DFT results

We ran vdW-DF3-opt2 on Heusler Ni2HfAl (Fm-3m, No. 225) and found that its spin moment of Ni is 0.00 μB. When tetragonal BaC2 (I4/mmm) is calculated with vdW-DF-cx, the volume is 22.4 Å³/atom. We ran r2SCAN0 on alpha-caesium chloride (geometry optimized at the r²SCAN+rVV10 level) and found that its calculated least direct gap is 7.69 eV. Experiment gives CsCl (Pm-3m) a band gap of 8.2 eV. We ran evGW0 on wurtzite AlN (P63mc) (on the r2SCAN structure) and found that its calculated least direct gap is 6.56 eV. Experimentally, it has a band gap of 6.02 eV (298 K, direct). We ran revPBE on fcc calcium metal (Fm-3m, No. 225) and found that its net magnetic moment is 0.00 μB/atom. When rock-salt barium monosulfide is calculated with HSE, the electronic permittivity is 4.28. In the lab, BaS (Fm-3m) shows an electronic permittivity of 4.64 (rock-salt). When calcite-type manganous carbonate is calculated with SCAN, the formation energy is -1.74 eV/atom. Measurements on it find a formation enthalpy of -213.9 kcal/mol (crystalline). We ran B3LYP on orthorhombic NaMgF3 (sodium magnesium trifluoride) (Pnma, No. 62) and found that its bulk modulus is 73 GPa. Experiment gives it a bulk modulus of 75.7 GPa (orthorhombic perovskite, single crystal, 298 K, adiabatic). We ran HSE on chalcopyrite magnesium silicon diphosphide and found that its lattice constant a is 5.718 Å and its lattice constant c is 10.185 Å. Experiment gives it a = 5.72, c = 10.11 Å. We ran vdW-DF-cx on HgIn2S4 (Fd-3m) and found that its lattice constant a is 10.911 Å. Experiment gives HgIn2S4 (Fd-3m) a = 10.812 Å (spinel). We ran AM05 on cubic Hf-Pt-Sn compound HfPtSn (F-43m, No. 216) and found that its lattice constant a is 6.299 Å. When it is measured, a = 6.31 Å (diffraction). When alpha-lithium iridate is calculated with B3LYP, the volume is 9.1 Å³/atom. We ran HSE on Cs2ZnSn3Se8 (P212121) (remark: it relaxed far from the starting structure) and found that its calculated least direct gap is 2.35 eV. In the lab, it shows a band gap of 2.12 eV (orthorhombic). We ran r2SCAN0 on tetragonal Ca2ZnSi2O7 (P-42_1m, No. 113) and found that its volume is 12.5 Å³/atom. As measured, it has a volume of 12.80 Å³/atom (diffraction). When L12 ScPt3 is calculated with HSE, the net magnetic moment is 0.07 μB/atom. When cubic YB6 (yttrium hexaboride) (Pm-3m, No. 221) is calculated with rVV10, the lattice constant a is 4.101 Å. When it is measured, a = 4.1 Å (cubic). We ran HSEsol on chalcopyrite copper iron disulfide and found that its Debye temperature is 319 K. Experiment gives it a Debye temperature of 319 K (tetragonal chalcopyrite, ceramic, 300 K, from elastic constants, derived from ultrasonic sound velocities). When hexagonal Ti3GeC2 (P6_3/mmc, No. 194) is calculated with OFR2, the formation energy is -0.98 eV/atom. We ran r²SCAN on Ba2BiInS5 (Cmc21) and found that its lattice constant a is 4.187 Å, its lattice constant b is 18.470 Å and its lattice constant c is 12.921 Å. In experiments on it, a = 4.253, b = 18.252, c = 12.685 Å (293 K, diffraction, on the paper's own axes). We ran HSE on Tb3Fe5O12 (Ia-3d) and found that its isotropic shear modulus is 79.6 GPa, its isotropic Young's modulus is 206 GPa, its isotropic Poisson's ratio is 0.294, its elastic constant C11 is 275 GPa, its elastic constant C12 is 113 GPa and its elastic constant C13 is 113 GPa. When kagome Fe3Sn2 is calculated with PBE+D3, the spin moment of Fe is 2.12 μB. Measurements on it find an ordered moment of 2.1 μB (single crystal, for Fe, 5 K, saturation magnetization per Fe). We ran PBE+D3 on orthorhombic KGaSnSe4 (potassium gallium tin selenide) (I222, No. 23) and found that its lattice constant a is 6.436 Å, its lattice constant b is 8.095 Å and its lattice constant c is 8.093 Å. We ran GGA-PBEsol on rutile ruthenia and found that its formation energy is -1.12 eV/atom. Experimentally, RuO2 (P42/mnm) has a formation enthalpy of -72.8 kcal/mol, or -1.05 eV/atom (298 K). When rock-salt CoO (Fm-3m) is calculated with r2SCAN+U, with HSE06's ε∞ (remark: with the DFT code's ε∞), the static dielectric constant is 13.1. When it is measured, the static permittivity is 12.9 (single crystal, 298 K, dielectric measurement). We ran LDA on tetragonal SrCu2O2 (strontium copper oxide) (I4_1/amd, No. 141) and found that its volume is 13.7 Å³/atom. We ran AFQMC, under hydrostatic pressure on yttrium monoaluminate perovskite (geometry: r2SCAN) (remark: in a supercell of 20 atoms, carried to the infinite crystal by the RPA) and found that its bulk modulus is 207 GPa. As measured, it has a bulk modulus of 204 GPa (room-temperature measured value quoted from Poirier). We ran GGA-PBEsol on orthorhombic LaGaO3 (Pnma) and found that its lattice constant a is 5.497 Å, its lattice constant b is 7.766 Å and its lattice constant c is 5.501 Å. In the lab, LaGaO3 (Pnma) shows a = 3.89 Å (perovskite, on the paper's own axes). We ran B3LYP on chalcopyrite CGSe (I-42d, No. 122) and found that its elastic constant C33 is 83.4 GPa, its elastic constant C44 is 41.6 GPa and its elastic constant C66 is 40.7 GPa. When α-SrSiO3 (C2/c) is calculated with optB86b-vdW, the formation energy is -3.17 eV/atom. As measured, SrSiO3 (C2/c) has a formation enthalpy of -390.4 kcal/mol (298 K). When scheelite-type BaWO4 (I41/a) is calculated with GGA-PBEsol, the formation energy is -2.70 eV/atom. As measured, it has a formation enthalpy of -407.7 kcal/mol (298 K). We ran r2SCAN+D3 on orthorhombic aluminium tungstate (remark: D3 may have made this false; the highest polar mode's) and found that its TO phonon at Γ is 1063 cm⁻¹. We ran r2SCAN, Reuss's bound, as under hydrostatic pressure on orthorhombic PbBi2S4 (lead bismuth sulfide) (Pnma, No. 62) and found that its bulk modulus is 30 GPa. As measured, PbBi2S4 (Pnma) has a bulk modulus of 43.9 GPa (galenobismutite, single crystal, single-crystal X-ray diffraction).